Calculated properties

Task: estimate the PET-OMAD-S (machine-learned potential) result for Sn13C (Imm2).
Answer: modulus of rigidity (Hill average) 17.69 GPa, Young's modulus E in the Hill approximation 46.84 GPa, Hill-averaged Poisson ratio 0.324, longitudinal wave speed cL in a polycrystal 3.396 km/s, isotropic aggregate VS 1.733 km/s and θD from the mean sound velocity 183.4 K

Task: estimate the DFT (LDA) result for trigonal Ti2Pt3S4Se6 (P3m1, #156) (P = 8 GPa).
Answer: density of electronic states g(E) within roughly 0.4 eV on either side of the Fermi level 0.399 states/eV per atom

Task: estimate the DFT-r2SCAN result for V2CoIrSi2 (P-4m2) (+2% uniaxial strain along [110]).
Answer: mean atomic volume 14.4 Å3/atom

Q: What does DFT-r2SCAN give for CsAuBr2I (I4/mmm) (remark: doubtful)?
A: The effective mass of electrons is 0.28 m_0.

Q: What does r2SCANh give for tetragonal CuGa2PS2 (I-4m2, #119)?
A: The theoretical lowest direct bandgap is 1.467 eV.

Task: estimate the HISS result for Au8Ag (I4/mmm) (+1% uniaxial strain along [110]) (remark: doubtful).
Answer: density of electronic states g(E) within roughly 0.2 eV on either side of the Fermi level 0.228 states/eV per atom

Q: What does WC give for trigonal PbV2O6 (P-31m, #162)?
A: The theoretical energy band gap is 0.30 eV.
In experiments on PbV2O6 (Pnma), the band gap is 2.6 eV.

Q: What does optB88-vdW give for TaNbC2 (P-6m2) (at 20 GPa)?
A: The mean atomic volume is 10.6 Å3/atom.

Task: estimate the HSEsol result for a sheet of In2BrI (remark: doubtful).
Answer: electron affinity χ 4.93 eV

Task: estimate the DFT-HSE06 result for rhombohedral Sr2LaTaO6 (R-3, #148) (in the Ba2LaTaO6 lattice).
Answer: K0 100 GPa

Q: What does DFT-PBEsol give for rhombohedral Fe2Co4Pd (R3m, #160)?
A: The mean atomic volume is 11.4 Å3/atom.

Task: estimate the HISS result for monoclinic Hg8Cd2SeS5Te4 (Cm, #8).
Answer: theoretical energy band gap 0.00 eV